Simulation summary

VCuAgSO3 (P1, no. 1) was studied in MACE-MPA-0 (machine-learned potential) (remark: without LO-TO splitting), where its highest zone-center phonon frequency equals 776 cm-1.
Within PET-OMat-S+D3(BJ) (machine-learned potential), NaLa5S8 (I-4, no. 82) (remark: without LO-TO splitting) is found to have a highest zone-center phonon frequency of 287 cm-1.
Within PBEsol, BiSc2O2 (I4/mmm, no. 139) (same cell size and shape as Y2BiO2) (remark: without LO-TO splitting) is found to have a highest zone-center phonon frequency of 487 cm-1.
Pt4Ti4Ge3Si (Pmm2, no. 25) was studied in PBEsol (remark: without LO-TO splitting), where its highest zone-center phonon frequency equals 338 cm-1.
Within PBEsol, CoRh2Zn (Cmmm) (on the lattice of IrRh2Zn) (remark: without LO-TO splitting) is found to have a highest zone-center phonon frequency of 238 cm-1.
SnSi9 (R3m) was studied in r²SCAN (remark: without LO-TO splitting), where its highest zone-center phonon frequency equals 504 cm-1.
CaBa2Cl6 (P-62m, no. 189) (same cell size and shape as Ba2SrCl6) was studied in r2SCAN+D3(BJ) (remark: without LO-TO splitting), where its highest zone-center phonon frequency equals 232 cm-1.
Al3CoNiPt (P4mm, no. 99) was studied in r²SCAN (remark: without LO-TO splitting), where its highest zone-center phonon frequency equals 376 cm-1.
Al2Ru (Cmcm, no. 63) was studied in PET-OMAD-S (machine-learned potential) (remark: without LO-TO splitting), where its highest zone-center phonon frequency equals 459 cm-1.
Hg3SSe2 (P3m1) was studied in Stillinger-Weber (force field) (remark: without LO-TO splitting), where its highest zone-center phonon frequency equals 338 cm-1.
B4N2PAs (P3m1) (at 3 GPa) was studied in PET-OMat-S (machine-learned potential) (remark: without LO-TO splitting), where its highest zone-center phonon frequency equals 941 cm-1.
As measured, WMnSr2O6 (P21/c) has a highest zone-centre phonon of 830 cm⁻¹ (powder, Raman). WMnSr2O6 (I4/m, no. 87) was studied in PBEsol (remark: not the ground state; without LO-TO splitting), where its highest zone-center phonon frequency equals 662 cm-1.
ordered Sn0.5Ge0.5Se2 (C2, no. 5) (uniaxially strained by -1% along [100]) was studied in PBEsol (remark: without LO-TO splitting), where its highest zone-center phonon frequency equals 277 cm-1.
Within r2SCAN+D3(BJ), Bi2S2BrI (Pmm2, no. 25) (remark: without LO-TO splitting) is found to have a highest zone-center phonon frequency of 220 cm-1.
InNaK2I4 (P2/m, no. 10) (uniaxially strained by -0.75% along [010]) was studied in r²SCAN (remark: without LO-TO splitting), where its highest zone-center phonon frequency equals 131 cm-1.
SnCsFBr2 (P21/m, no. 11) (external pressure of 6 GPa) was studied in PBEsol+D3(BJ) (remark: without LO-TO splitting), where its highest zone-center phonon frequency equals 436 cm-1.
Within PBEsol, Hg3CdSe3Te (R3m, no. 160) (remark: without LO-TO splitting) is found to have a highest zone-center phonon frequency of 173 cm-1.
PdNb2 (Fmmm, no. 69) (+1% (100) biaxial strain, out-of-plane dimension fixed) was studied in HSE12s (remark: doubtful: differences from other cells or methods may come from unequal k-meshes, smearings or other settings; without LO-TO splitting), where its highest zone-center phonon frequency equals 227 cm-1.
Within r²SCAN, HfPb2GeO8 (Cmmm) (remark: without LO-TO splitting) is found to have a highest zone-center phonon frequency of 736 cm-1.
Experiment gives unstrained PdSe2 (orthorhombic puckered pentagonal layered, Pbca) a highest zone-centre phonon of 271.5 cm⁻¹ (300 K, Raman). PdSe2 (P21/c, no. 14) (under biaxial strain of +2% in the (001) plane) was studied in LDA (remark: without LO-TO splitting), where its highest zone-center phonon frequency equals 238 cm-1.
Sr2IrRuFe2Sn4 (C222) was studied in PET-OMat-S (machine-learned potential) (remark: without LO-TO splitting), where its highest zone-center phonon frequency equals 226 cm-1.
Cr5Pb (Cmmm) (on the lattice of V5Pb) was studied in PBEsol (remark: doubtful; without LO-TO splitting), where its highest zone-center phonon frequency equals 281 cm-1.
Within r²SCAN, ordered InAs0.5Sb0.5 (R3m, no. 160) (remark: without LO-TO splitting) is found to have a highest zone-center phonon frequency of 210 cm-1.
Within r²SCAN, LaYCu2Se4 (P-3m1) (remark: without LO-TO splitting) is found to have a highest zone-center phonon frequency of 326 cm-1.